zinc-blende SiC / SevenNet-0+D3(BJ) (machine-learned potential) / volume 10 Å³ per atom [expt.: volume = 10.35 Å³/atom (diffraction)]